DFT results

At the DFT-PBE level, the (11-20) surface of wurtzite CdS (P63mc) (12.4 Å film) shows an EA of 4.36 eV. In experiments on CdS (P63mc), the electron affinity is 4.8 eV (single crystal, photoemission).

According to DFT-r2SCAN, Eu substituting for K in K2MgH4 (I4/mmm) (under +3.6% of biaxial strain in the (001) plane, 1 in 18) (remark: doubtful) has a total magnetization of the cell of 7.33 Bohr magnetons and a highest spin moment of any atom of 6.692 Bohr magnetons.

According to DFT-PBE, Hf2TiZrO8 (P-42m) has a computed energy band gap of 3.35 eV.

According to DFT-PBEsol, Ti₂TaAlC₂ (No. 186) has a lattice parameter a of 3.071 Å and a length of lattice vector c of 18.52 Å.

At the PBE+D3 level, Na7LiSe4 (P-43m) shows a conduction-band effective mass of 0.24 m_0.

At the DFT (LDA) level, gamma-CuBr (F-43m) shows a volume of 21.3 Å³ per atom. Experiment gives it a volume of 23.09 Å³/atom (diffraction).

According to GW (G₀W₀@PBEsol), ordered Ga₀.₇₅Al₀.₂₅P (No. 38) has a computed energy band gap of 2.15 eV.

At the DFT-PBEsol level, the (001) surface of monoclinic ZrO₂ (5.3 Å thin film) shows an EA of 3.20 eV. When ZrO2 (phase not stated) is measured, the electron affinity is 2.5 eV.

According to DFT-PBEsol, the (0001) surface of Ni3Sn-type MoRh₃ (8.7 Å thin film) has an average DOS within approximately ±0.2 eV of the Fermi level of 1.305 states/eV per atom.

According to WC, B1 SrTe has a volume of 36.1 Å³ per atom.

According to DFT-PBEsol, the (112̄0) surface of CrPtTe₂ (No. 164) (8.3 Å thin film) has a highest spin moment of any atom of 3.031 Bohr magnetons.

At the DFT-PBEsol level, Ag₂TaNbO₆ (No. 146) shows a formation energy of -1.95 eV atom⁻¹.

At the DFT-PBE level, the (112̄0) surface of SrIn₂As₂ (No. 194) (8.6 Å thin film) shows an EA of 3.40 eV.

At the DFT-PBE level, the (0001) surface of ReFe3 (P63/mmc) (4.0 Å film) (remark: doubtful: it includes the strain energy of another functional's geometry) shows a surface energy per unit area of 2.80 J/m^2.

According to PET-OMat-S (machine-learned potential), Nb4ZnAg2Al6Si3 (Pmm2) has a formation energy of -0.27 eV atom⁻¹.

According to DFT-PBEsol, Pt substituting for Pd in Pd (Fm-3m) (1 in 27) has a substitution energy of -0.12 eV.

According to DFT (LDA), the (100) surface of GeSi₅ (No. 44) (H-terminated 7.8 Å slab) has an IP of 4.81 eV.

According to rev-vdW-DF2, 2H-WTe₂ has a volume of 25.7 Å³ per atom.

At the DFT-r2SCAN level, an Ag-for-Ir substitution (Ag_{Ir}) in IrCuAl₄ (No. 166) (substitution level 1/4) shows a substitution energy of 2.29 eV.

At the DFT-PBEsol level, a neutral Al vacancy in IrCoAl4 (P4/mmm) (24-atom cell) shows a mean outward relaxation of the nearest neighbours around the defect of -0.059 Å and a displacement d_max of the most displaced host atom of 0.201 Å.

At the SevenNet-l3i5 (machine-learned potential) level, the (110) surface of cubic BAs (F-43m) (16.9 Å film) shows a surface energy per unit area of 1.01 J/m^2.

At the BLYP level, the (001) surface of AgCu₂Sn (No. 63) (4.4 Å thin film) (remark: doubtful: it includes the strain energy of another functional's geometry) shows a surface energy per unit area of 0.34 J/m^2.

At the DFT-HSE06 level, the (001) surface of ordered Hf₀.₅Ti₀.₅O₂ (No. 13) (5.1 Å thin film) shows a computed smallest valence-to-conduction band gap at the same k-point of 4.458 eV.

At the PBE+D3 level, a F-for-O substitution (F_{O}) (site 1 of 3) in SeO₂ (No. 26) (substitution level 1/16) (remark: doubtful: the moment doesn't fit the electron count, so bands are partly filled on this k-mesh) shows a total magnetization of the cell of 0.778 Bohr magnetons and a highest spin moment of any atom of 0.287 Bohr magnetons.

According to DFT-PBE, TaWMo₂ (No. 35) has a bulk modulus B of 254 GPa.

According to DFT-r2SCAN, a neutral In antisite on the Al site (In_{Al}) in InGaAl₂Sb₄ (No. 121) (calculated in a cell of 32 atoms) has a mean outward relaxation of the nearest neighbours around the defect of 0.116 Å and a displacement d_max of the most displaced host atom of 0.117 Å.

At the SevenNet-0 (machine-learned potential) level, the (112̄0) surface of MgCdZnO₃ (No. 156) (4.7 Å thin film) shows a surface energy per unit area of 1.19 J/m^2.

According to DFT (LDA), a neutral Si-site vacancy (V_{Si}) in B20 CoSi (No. 198) (calculated in a cell of 32 atoms) has a total magnetization of the cell of 1.967 Bohr magnetons and a highest spin moment of any atom of 0.166 Bohr magnetons.

According to DFT-r2SCAN, the (010) surface of YScO₃ (No. 11) (5.6 Å thin film) has an average nearest-neighbour interatomic distance of 2.070 Å, a film thickness (nucleus to nucleus) of 4.112 Å and a minimum distance between any two atoms of 1.952 Å.

According to DFT-PBE, an ultrathin sheet of ordered W₀.₅Mo₀.₅O₂ has a computed max. energy gap near EF of 1.179 eV and a computed energy gap between occupied and unoccupied states of 1.179 eV.

According to DFT (LDA), the (112̄0) surface of BeMgO₂ (No. 156) (7.6 Å thin film) has an EA of 2.25 eV.

At the r2SCAN+D3(BJ) level, an ultrathin sheet of HfSSe (No. 12) (2 monolayers) shows an EA of 5.11 eV.